Calculated properties

BLYP predicts that TaAs in I41md has a bulk modulus of 150 GPa.
DFT (r2SCAN) gives CuPt-type GaInAs2 a bulk modulus of 63 GPa.
In the lab, InAgSe2 (I-42d) shows a bulk modulus of 42 GPa (chalcopyrite). r²SCAN+D3(BJ) predicts that chalcopyrite InAgSe2 in I-42d, tetragonal has a bulk modulus of 54 GPa.
PET-OMAD-S (machine-learned potential) predicts that Pt3PdSi4 in Pm has a bulk modulus of 179 GPa.
DFT-PBE gives tetragonal CuKO in P4/mmm, tetragonal a bulk modulus of 43 GPa.
SevenNet-0 (machine-learned potential) gives HoPtBi in P42/mmc a bulk modulus of 91 GPa.
MACE-MPA-0 (machine-learned potential) gives orthorhombic MgPb2SSe2 in Immm, orthorhombic a bulk modulus of 48 GPa.
DFT-PBEsol predicts that trigonal Cd3SSeTe in P3m1, trigonal has a bulk modulus of 50 GPa.
Experiment gives InP (F-43m) a bulk modulus of 71.1 GPa (zincblende, ultrasonic). GFN1-xTB (tight binding) predicts that InP has a bulk modulus of 68 GPa.
Experiment gives Al (Fm-3m) a bulk modulus of 75 GPa (pure, soft). vdW-DF-C09 predicts that Al has a bulk modulus of 79 GPa.
EAM (force field) predicts that rhombohedral Ni3Co3Fe2 in R-3m, rhombohedral has a bulk modulus of 152 GPa.
Measurements on BeSe (zinc blende (B3), F-43m) find a bulk modulus of 92.2 GPa (powder, 300 K). GFN1-xTB (tight binding) gives wurtzite BeSe in P63mc, hexagonal a bulk modulus of 89 GPa.
SevenNet-0+D3(BJ) (machine-learned potential) gives orthorhombic Ta3NaO8 in Pmmn, orthorhombic a bulk modulus of 65 GPa.
SevenNet-l3i5 (machine-learned potential) predicts that Ni9GaAl2 in P4/mmm has a bulk modulus of 192 GPa.
MACE-MPA-0+D3(BJ) (machine-learned potential) predicts that hexagonal Sc2MgSiO6 in P-6m2, hexagonal has a bulk modulus of 174 GPa.
MACE-MPA-0 (machine-learned potential) predicts that trigonal AlGa2P2As in P3m1, trigonal (fixed In2AlP2As cell) has a bulk modulus of 33 GPa.